{"formula": "Ra3Pb2Se2", "sg": "R-3m", "xc": "r2SCAN+rVV10", "atomic volume [Å^3/atom]": 39.4}
{"formula": "orthorhombic KIO₂F₂", "sg": "Pca2₁", "experiment": "volume 17.53 Å³/atom (diffraction)", "xc": "r2SCAN", "atomic volume [Å^3/atom]": 17.4}
{"formula": "HBO2", "sg": "Pmn21", "experiment": "HBO2 (P21/c): volume 8.88 Å³/atom (diffraction)", "xc": "r2SCAN", "atomic volume [Å^3/atom]": 6.4}
{"formula": "orthorhombic SbSeI", "sg": "Pnma", "experiment": "volume 31.15 Å³/atom (diffraction)", "xc": "HSE06+D3", "atomic volume [Å^3/atom]": 29.5}
{"formula": "orthorhombic NaPbScS₃", "sg": "Imm2", "xc": "r2SCAN", "atomic volume [Å^3/atom]": 22.6}
{"formula": "LiV2Os", "sg": "Fm-3m", "xc": "r2SCAN", "atomic volume [Å^3/atom]": 13.6}
{"formula": "tetragonal Hf₄ZnSi", "sg": "P4/mcc", "xc": "LDA", "atomic volume [Å^3/atom]": 17.9}
{"formula": "YAsTe", "sg": "I4/mmm", "xc": "r2SCAN+rVV10", "atomic volume [Å^3/atom]": 24.9}
{"formula": "rhombohedral Pb₂TeI₂", "sg": "R3̄m", "xc": "vdW-DF3-opt2", "atomic volume [Å^3/atom]": 38.9}
{"formula": "tetragonal KSb", "sg": "P4₂", "experiment": "KSb (P21/c): volume 37.39 Å³/atom (diffraction)", "xc": "r2SCAN+rVV10", "atomic volume [Å^3/atom]": 37.9}
{"formula": "monoclinic ordered GeAs₀.₇₅P₁.₂₅", "sg": "Cm", "xc": "r2SCAN+rVV10", "atomic volume [Å^3/atom]": 23.5}
{"formula": "tetragonal NaIr₂Si₂", "sg": "I4/mmm", "xc": "r2SCAN", "atomic volume [Å^3/atom]": 16.2}
{"formula": "trigonal LiMgNb₃O₉", "sg": "P3c1", "xc": "r2SCAN", "atomic volume [Å^3/atom]": 11.6}
{"formula": "orthorhombic Rb₃TaO₄", "sg": "Pnma", "xc": "r2SCAN", "atomic volume [Å^3/atom]": 22.2}
{"formula": "tetragonal LiSb₂As", "sg": "P4/mmm", "xc": "r2SCAN+rVV10", "atomic volume [Å^3/atom]": 23.0}
{"formula": "Rb2PtP2", "sg": "Cmcm", "xc": "r2SCAN", "atomic volume [Å^3/atom]": 29.0}
{"formula": "tetragonal BaIr₂P₂", "sg": "I4/mmm", "experiment": "volume 19.58 Å³/atom (diffraction)", "xc": "r2SCAN+rVV10", "atomic volume [Å^3/atom]": 19.7}
{"formula": "hexagonal Na₂HfH₆", "sg": "P6̄2m", "xc": "r2SCAN", "atomic volume [Å^3/atom]": 9.8}
{"formula": "NiSi2P3", "sg": "Cm", "xc": "r2SCAN", "atomic volume [Å^3/atom]": 17.1}
{"formula": "rhombohedral TiTaRu₂", "sg": "R3̄m", "xc": "r2SCAN", "atomic volume [Å^3/atom]": 15.1}
{"formula": "orthorhombic K₂CuAuI₄", "sg": "Fmm2", "xc": "r2SCAN+rVV10", "atomic volume [Å^3/atom]": 36.9}
{"formula": "cubic Ac₃Po₄", "sg": "I4̄3d", "xc": "r2SCAN", "atomic volume [Å^3/atom]": 38.5}
{"formula": "orthorhombic KAlAs₂", "sg": "Fmmm", "xc": "r2SCAN+rVV10", "atomic volume [Å^3/atom]": 27.1}
{"formula": "K2PtCl6-type Rb₂TeCl₆", "experiment": "volume 29.77 Å³/atom (diffraction)", "xc": "r2SCAN+rVV10", "atomic volume [Å^3/atom]": 29.0}